First-principles data

Compound  Symmetry  Case  measured  Method  Remark  Result
NiPtV  Pmmm  neutral vanadium vacancy defect (Va(V)) (next to 2 Ni, 8 Pt and 2 V), supercell size: 36 atoms  -  DFT-PBEsol  -  density of states within about 0.4 eV of the Fermi level 0.901 states/eV per atom
H4FeO2Cl2  C2/m  -  -  DFT-HSE06  -  calculated gap between filled and empty levels 3.461 eV; largest spin moment on one atom 3.684 μB
C₂HfN₃Zr₄  Cm  neutral H interstitial (Hᵢ), 30-atom host supercell, chemical potentials taken from the elemental phases  -  PET-OMAD-S (machine-learned potential)  -  formation energy 1.02 eV
Se₄TiZr  P2/m  2D form, 3-layer slab  -  PBE+D3(BJ)  -  cleavage energy 0.54 J/m2
AlInS₃  Cm  2D form, 2-layer slab  -  PBE+D3(BJ)  doubtful  electron effective mass 0.44 m_e
AsBr₂RbSn₂  P6̄m2  Br-site Se (Se(Br)), 1-in-8 replacement  -  DFT-PBE  -  calculated gap between filled and empty levels 0.000 eV
NbSSe  R3m  2D form, 2-layer slab  -  r2SCAN+rVV10  -  density of states within about 0.2 eV of the Fermi level 0.901 states/eV per atom
TiNiGeSi  Pmn21  -  -  MACE-MPA-0 (machine-learned potential)  without LO-TO splitting  highest zone-center phonon 312 cm-1
BP  P6₃/mmc  2D form, 3-layer slab  -  rSCAN  -  electron affinity 5.09 eV
Ga2AlP3  Imm2  (100) surface, 5.8 Å film  -  DFT (LDA)  -  calculated smallest direct gap 0.658 eV
wurtzite TeZn  -  (112̄0) face, 8.7 Å slab  TeZn (F-43m): ionisation energy 5.79 eV  HSE06@PBE  -  ionization potential 5.88 eV
Cd6SeS5  P31m  -  -  DFT (LDA)  doubtful: it includes the strain energy of another functional's geometry  energy of mixing from CdSe and CdS in the P63mc structure 1.896 meV/atom
AlN₅Sc₄  I4/mmm  (110) face, 8.8 Å slab  -  DFT-PBE  -  ionization potential 3.36 eV
N₂OSi₂  Cmc2₁  neutral O vacancy defect (Vac(O)), 40-atom host supercell, chemical potentials taken from the elemental phases  -  PBE+D3(BJ)  doubtful: it includes the strain energy of another functional's geometry  formation energy 5.42 eV
Ge₃Si  P6̄m2  neutral Si vacancy defect (Vac(Si)), Si-rich environment, 32 atoms per supercell  -  DFT-PBEsol  -  formation energy 2.10 eV
BiLi₂NbO₆  R3̄  (112̄0) face, 7.8 Å slab  -  HSE06@PBE  -  ionization potential 8.34 eV
Zr  -  (111) film, about 10 Å thick, with Hf for the outermost Zr  -  RPBE  -  work function 4.27 eV
wurtzite CdS  P6₃mc  (112̄0) face, 8.4 Å slab  -  DFT-PBEsol  doubtful: it includes the strain energy of another functional's geometry  surface energy 0.37 J/m2
ferroelectric orthorhombic HfO₂  -  Hf-site Cu (Cu(Hf)), 1-in-8 replacement  -  PET-OMat-S (machine-learned potential)  -  substitution energy 11.41 eV
willemite-II N₄Si₃  -  neutral O interstitial (Oᵢ), N-rich environment, 56 atoms per supercell  -  optB88-vdW  doubtful: it includes the strain energy of another functional's geometry  formation energy 1.93 eV
alpha-Al₂O₃  R3̄c  (0001) face, 8.7 Å slab  bulk Al2O3 (α, R-3c): band gap 8.8 eV (300 K)  DFT-PBEsol  -  calculated band gap 4.86 eV
I₂SSb₂Se  P2₁/m  Sb-site Pb (Pb(Sb)) (3-fold site), 1-in-8 replacement  -  PBE+D3(BJ)  -  lattice constant a 8.546 Å; lattice constant b 4.064 Å; lattice constant c 10.33 Å; mean distance from the doped site to its 3 nearest neighbours 2.885 Å; change in volume per atom 0.355 %
InNPSc  R3m  (112̄0) face, 7.5 Å slab  -  DFT-HSE06  -  calculated band gap 2.02 eV
AgAl  P-6m2  -  -  AM05  doubtful: it includes the strain energy of another functional's geometry  formation energy -0.07 eV/atom
Ga2TeSe  P-6m2  -  -  DFT (LDA)  -  formation energy -0.40 eV/atom
GeTe  -  (112̄0)-oriented film, approximately 10 Å thick, with Sn on the outermost Ge sites  -  DFT-PBEsol  -  electron affinity 4.11 eV
CsCl-type GaIr  Pm3̄m  -  formation enthalpy -86.6 kJ/mol (give or take 0.019, by direct synthesis calorimetry)  PET-OMat-S (machine-learned potential)  -  formation energy -0.38 eV/atom
Mo₄SSe₅Te₂  -  2D form  -  DFT-HSE06  doubtful: it includes the strain energy of another functional's geometry  energy of mixing from Mo2S3Te and Mo2Se3Te as such sheets 1.545 meV/atom
MnP-type NiSi  -  (001) face, 5.5 Å slab  -  DFT-PBE  -  density of states within about 0.2 eV of the Fermi level 0.597 states/eV per atom
C40 TaSi2  P6222  (0001) surface, 10.9 Å film  -  DFT-PBEsol  -  density of states within about 0.2 eV of the Fermi level 0.688 states/eV per atom
bcc Rb  -  neutral H interstitial (Hᵢ), 32-atom host supercell, chemical potentials taken from the elemental phases  -  WC  doubtful: it includes the strain energy of another functional's geometry  formation energy -0.21 eV
kieserite-type H₂MgO₅Se  -  neutral Mg antisite on the Se site (Mg(Se)), 36-atom host supercell, chemical potentials taken from the elemental phases  -  DFT-r2SCAN  doubtful: it includes the strain energy of another functional's geometry  formation energy 3.31 eV